With HSE06@PBE, we obtain for Zn₂SiO₄ [I4/mmm] a computed smallest direct gap of 3.768 eV. As measured, Zn2SiO4 (willemite, R-3) has a band gap of 5.4 eV. Calculations on Cs2KYCl6 [Fm-3m] with HSE06@PBE yield a computed smallest direct gap of 6.592 eV. Calculations on WMo₃Te₈ [P-6m2] with HSEsol yield a computed smallest direct gap of 1.275 eV. Calculations on MgCdGa2Al2O8 [Imm2] (+2% uniaxial strain along [100]) with HSE06@PBE yield a computed smallest direct gap of 4.387 eV. Calculations on C [Fd-3m] with PBEsol0 yield a computed smallest direct gap of 7.655 eV. Experimentally, it has a smallest direct gap of 7.3 eV (diamond). Calculations on Ga₂InB₃N₆ [P3m1] with WC yield a computed smallest direct gap of 0.521 eV. Calculations on InGaAlP₃ [Imm2] (+3% equibiaxial strain in (001), other strain components zero) with HSE06@PBE yield a computed smallest direct gap of 1.960 eV. With GGA-PBE, we obtain for β-Si₃N₄ (-1.5% strain along the [0001] axis, no transverse cell relaxation) a computed smallest direct gap of 4.691 eV. Experimentally, unstrained Si3N4 (cubic spinel, Fd-3m) has a band gap of 4.8 eV (powder, soft X-ray absorption and emission spectroscopy). Calculations on CoF2 [P42/mnm] with HSE yield a computed smallest direct gap of 5.115 eV and a largest spin moment on one atom of 2.781 μB. Experiment gives it an ordered moment of 2.57 μB (for Co, at a low temperature). With PBE0, we obtain for GeTi₂O₆ [C222] a computed smallest direct gap of 6.085 eV. With GGA-PBE, we obtain for wurtzite GaP [P63mc] (+1.5% biaxial strain in the (0001) plane, other dimensions held) a computed smallest direct gap of 1.075 eV. In the lab, GaP (P63mc) shows a band gap of 2.19 eV (nanostructure, film, 10 K, photoluminescence excitation). With HSE06@PBE, we obtain for Si₂GeO₆ [C222] ((010) in-plane biaxial strain of -2%) a computed smallest direct gap of 6.736 eV. Calculations on Pb2SnTiO6 [R3m] with vdW-DF-C09 yield a computed smallest direct gap of 2.613 eV. Calculations on MgSnN₂ [R-3m] with GGA-PBE yield a computed smallest direct gap of 1.924 eV. In the lab, MgSnN2 (alloy, Fm-3m) shows a band gap of 2.3 eV. Calculations on cubic LaAlO₃ [Pm-3m] ((111) in-plane biaxial strain of -1.2%) with GW (G₀W₀@PBE) yield a computed smallest direct gap of 4.929 eV. As measured, unstrained LaAlO3 (R-3c) has a band gap of 5.6 eV (single crystal, optical measurement). Calculations on BiIn₂GaSe₆ [R3] (under +5.4% shear between [11-20] and [0001]) with PBE0@PBE yield a computed smallest direct gap of 2.088 eV. Calculations on BaCaTi₂O₆ [P4/mmm] (+1% strain applied along the [110] axis) with rVV10 yield a computed smallest direct gap of 2.016 eV. With GGA-PBE, we obtain for Pb₂SnHf₃O₉ [P4/mmm] (at the lattice parameters of Pb₂SnTi₃O₉) a computed smallest direct gap of 2.058 eV. Calculations on InAlPAs [Pmm2] ((001) in-plane biaxial strain of +2.4%) with GW (G₀W₀@PBE) yield a computed smallest direct gap of 1.399 eV. With GLLB-SC, we obtain for GaAl3O6 [Cm] (+1.6% uniaxial strain along [001]) a computed smallest direct gap of 6.947 eV. Measurements on GaAl3O6 (alloy, R-3c) find a band gap of 7.88 eV (film, XPS energy-loss onset). With GGA-PBEsol, we obtain for InAl₂N₃ [P3m1] (-1% strain applied along the [1-100] axis) a computed smallest direct gap of 0.524 eV. Calculations on Rb₂AgSbBr₆ [Fm-3m] (at the lattice parameters of K₂AgSbBr₆) with HSE06@PBE yield a computed smallest direct gap of 2.712 eV. With HSE06@PBE, we obtain for SnSiO₄ [P-42₁m] ((001) in-plane biaxial strain of +0.75%) a computed smallest direct gap of 3.530 eV. With GGA-PBEsol, we obtain for Ba₃SrMo₄O₁₆ [P1] ((010) in-plane biaxial strain of +1.5%) a computed smallest direct gap of 3.928 eV.